[r2SCAN+rVV10] Zn3Ga2Te4 (Pmm2, No. 25): volume = 28.2 Å³ per atom
[rev-vdW-DF2] Ge3As2Te6 (C2/m, No. 12): volume = 27.6 Å³ per atom
[DFT (r2SCAN)] LiScIrSb (F-43m, No. 216): volume = 16.5 Å³ per atom
[DFT (r2SCAN)] Ni2(AsO4)Cl (I41/amd): volume = 13.3 Å³ per atom
[vdW-DF3-opt2] Ti2C (R-3m, No. 166): volume = 12.9 Å³ per atom
[r2SCAN+U] NiPd3O4 (Pmmm, No. 47): volume = 12.2 Å³ per atom
[DFT (r2SCAN)] ScHf2Ir2PtSb3 (P3m1, No. 156): volume = 21.0 Å³ per atom
[DFT (r2SCAN)] LaMg2N2 (P-3m1, No. 164): volume = 14.2 Å³ per atom
[DFT (r2SCAN)] TiAl7 (P4/nmm, No. 129): volume = 15.8 Å³ per atom
[DFT (r2SCAN)] Pm2Si2O7 (P21/c, No. 14): volume = 13.7 Å³ per atom
[DFT (r2SCAN)] Mg2RhIrO6 (R3, No. 146): volume = 10.3 Å³ per atom
[DFT (r2SCAN)] GaZr2NbO8 (I-42m, No. 121): volume = 10.7 Å³ per atom
[r2SCANh] LiSr2Al(CN2)4 (Pban, No. 50): volume = 12.7 Å³ per atom
[vdW-DF3-opt2] SrY2Te8Se2 (P-4m2, No. 115): volume = 30.2 Å³ per atom
[DFT (r2SCAN)] B19 MoRh: volume = 14.5 Å³ per atom
[rev-vdW-DF2] NH4Br (P-43m, No. 215): volume = 10.7 Å³ per atom; vs experiment: volume 10.67 Å³/atom (diffraction)
[r2SCAN+rVV10] InSnTe2 (P4/mmm, No. 123): volume = 30.7 Å³ per atom
[DFT (r2SCAN)] Ga11Ti2V11O48 (P1, No. 1): volume = 9.8 Å³ per atom
[DFT (r2SCAN)] LiCaH3 (Pnma, No. 62): volume = 10.3 Å³ per atom
[r2SCAN+rVV10] CdZnSb2 (Pca21): volume = 26.5 Å³ per atom
[DFT (r2SCAN)] In3SnO6 (R-3): volume = 13.5 Å³ per atom
[DFT (r2SCAN)] Na2LiMg2In3 (P-4m2, No. 115): volume = 22.7 Å³ per atom
[DFT (r2SCAN)] CrF2 (P42/mnm, No. 136): volume = 13.8 Å³ per atom; vs experiment: CrF2 (P21/c): volume 12.96 Å³/atom (diffraction)
[DFT (r2SCAN)] NdZr3F15 (R3m, No. 160): volume = 14.2 Å³ per atom